Within LDA, the (0001) facet of Ti3Nb2Al2 [R-3m, rhombohedral] (13.3 Å thin film) is found to have a calculated VBM–CBM gap of 0.00 eV. Within PBEsol, the (010) facet of orthorhombic IrSi (6.5 Å thin film) is found to have a DOS within ~0.2 eV of EF of 0.472 states/eV per atom. A neutral Rh_i center in Cs3RhF6 [R-3, rhombohedral] (supercell size: 30 atoms) was studied in PBEsol, where its net spin magnetization integrated over the cell equals 1.001 μ_B and its maximum spin magnetic moment on a single atom equals 0.858 μ_B. A Ge_Sn center in Cu2HgSnSSe3 [Cm, monoclinic] (1 out of 4) was studied in LDA (remark: doubtful: it includes the strain energy of another functional's geometry), where its substitution energy E_sub equals 0.12 eV. A La_Sr center (9-fold site) in Sr5Ag2In [Fmmm, orthorhombic] (1 out of 20) was studied in HSE06, where its substitution energy E_sub equals 0.28 eV. Within HSE06+D3, a sheet of Al2Te5 [C2/m, monoclinic] (2 layers thick) is found to have an average nearest-neighbour interatomic distance of 2.653 Å, a thickness excluding van der Waals radii of 11.02 Å and an average spacing between adjacent layers of 6.979 Å. Within r²SCAN, the (100) surface of Fe5Ir [Cmmm] (6.1 Å film) is found to have a DOS within ~0.2 eV of EF of 0.704 states/eV per atom, a spin polarisation in the vicinity of the Fermi level of -58.72 % and a maximum spin magnetic moment on a single atom of 2.984 μ_B. Within r²SCAN, the (110) facet of ordered PbSe0.5Te0.5 [P2/m, monoclinic] (11.5 Å thin film) is found to have a calculated direct band gap of 0.901 eV. In the lab, bulk PbSe0.5Te0.5 (alloy, Fm-3m) shows a band gap of 0.3 eV (300 K, optical gap). Within HSE06, a neutral Rh_Mg center (13-fold site) in Mg6RhAg [I4/mmm, tetragonal] (72-atom cell, chemical potentials of the pure elements) (remark: doubtful: it includes the strain energy of another functional's geometry) is found to have a formation enthalpy of -0.15 eV. Within HSE06, the (10-10) facet of MgCu5 [R32, rhombohedral] (6.5 Å thin film) is found to have a work function φ of 3.75 eV. Within rev-vdW-DF2, the (10-10) facet of Ti2NbRu6Al3 [P-3m1, trigonal] (11.1 Å thin film) is found to have a calculated VBM–CBM gap of 0.00 eV. A neutral Ti_Sc center in ScTi2Al4 [I4/mmm, tetragonal] (supercell size: 28 atoms) was studied in r²SCAN, where its average outward displacement of the defect's nearest neighbors equals -0.066 Å and its largest displacement of a host atom equals 0.066 Å. Mo2GaC [R3m] was studied in r²SCAN, where its E_form equals -0.15 eV per atom. Within SCAN+rVV10, Mg4N2HF [Imma, orthorhombic] (remark: doubtful) is found to have a direction-averaged hole mass mh (harmonic mean) of 0.982 mₑ. Within HSE06, TiNbMnRu [F-43m] is found to have a DOS within ~0.2 eV of EF of 0.231 states/eV per atom and a mean Fermi velocity ⟨vF⟩ of 5.497 10⁵ m/s. Within HSE06, SnGe4C [I-4m2, tetragonal] is found to have a DOS within ~0.2 eV of EF of 0.086 states/eV per atom. Within HISS, the (110) facet of Zr3Fe2Ir [P4/mmm, tetragonal] (6.8 Å thin film) is found to have a net magnetization of 0.57 Bohr magnetons per atom. Hg substituting for Zn in ZnBF5 [C2/c] (1 in 4) was studied in revPBE0, where its calculated maximum gap around the Fermi energy equals 7.093 eV and its calculated ε(lowest unoccupied) − ε(highest occupied) equals 7.093 eV. The (010) facet of CuAlSSe [Cc, monoclinic] (15.3 Å thin film) was studied in HISS, where its calculated VBM–CBM gap equals 3.24 eV. Within r²SCAN-L, a Si_Ga center in Mg9InGa2 [P4/mmm, tetragonal] (1 out of 8) (remark: doubtful: it includes the strain energy of another functional's geometry) is found to have a substitution energy E_sub of 0.50 eV. The (100) facet of Sr2Ca2Bi2S [I4/mmm, tetragonal] (12.9 Å thin film) was studied in HSE06, where its calculated direct band gap equals 0.274 eV. Within r²SCAN, the (10-10) facet of Pb2CdSe3 [P-3m1, trigonal] (3.6 Å thin film) is found to have a calculated VBM–CBM gap of 0.86 eV. ScAuSnS2Se [Cmcm] was studied in HSE06, where its calculated maximum gap around the Fermi energy equals 0.875 eV and its calculated ε(lowest unoccupied) − ε(highest occupied) equals 0.875 eV. Within LDA, a neutral Vac_In center in MgZr4InC2 [P-6m2, hexagonal] (32-atom cell, chemical potentials of the pure elements) (remark: doubtful: it includes the strain energy of another functional's geometry) is found to have a formation enthalpy of 2.84 eV. Within HSE06, the (111) facet of L12 TiAl3 (11.4 Å thin film) is found to have a work function φ of 4.40 eV. A Li_Ni center in CdNiC2O6 [R-3, rhombohedral] (1 out of 7) was studied in r²SCAN+rVV10, where its net spin magnetization integrated over the cell equals 11 μ_B and its maximum spin magnetic moment on a single atom equals 1.646 μ_B. Within r²SCAN, Ti6GaN [R-3, rhombohedral] is found to have an E_form of -0.68 eV per atom. A (100) film of Sc2Al3Ge2 (about 10 Å thick (on the ordered crystal's own axes), with In for the outermost Al) was studied in mBEEF, where its work function φ equals 4.19 eV. Within r²SCAN, Hf5MnRh4 [P4/mmm, tetragonal] is found to have an E_form of -0.74 eV per atom. Within HSE06, a (110) film of GdCu (~12 Å thick, outermost Cu replaced by Ag) is found to have a net magnetization of 3.85 Bohr magnetons per atom. A neutral Ta_Rh center in Ta4Rh3 [P6/mmm, hexagonal] (supercell size: 28 atoms) was studied in r²SCAN, where its average outward displacement of the defect's nearest neighbors equals 0.046 Å and its largest displacement of a host atom equals 0.104 Å. Within rev-vdW-DF2, Pd3AuTe8 [C2/m, monoclinic] is found to have a DOS within ~0.4 eV of EF of 0.494 states/eV per atom.